First-principles data

CrMnSe2 (P-3m1) | DFT-LDA (remark: not the ground state; doubtful: the cell isn't fully relaxed) | mean atomic volume 14.2 Å^3/atom
CsCl-type CoFe | DFT (PBEsol) | mean atomic volume 11.0 Å^3/atom [measured: volume = 11.66 Å³/atom (diffraction)]